DFT results

Pt3SSe2Te3 in No. 156, +3% [1-100] uniaxial strain, lateral dimensions fixed; rVV10 (remark: without LO-TO splitting); top optical phonon 248 cm⁻¹
LaFBrI in No. 160; r²SCAN+rVV10; calculated band gap 3.34 eV
ZnPSe2S in P-1; r²SCAN+D3(BJ) (remark: doubtful); hole mass (harmonic mean over directions) 0.661 m_e
moganite (silica), (010) biaxial strain, ε = +1.5%; SCAN+rVV10; volume 12.5 Å³ per atom [measured: unstrained SiO2 (C2/c): volume = 12.67 Å³/atom (298 K, diffraction)]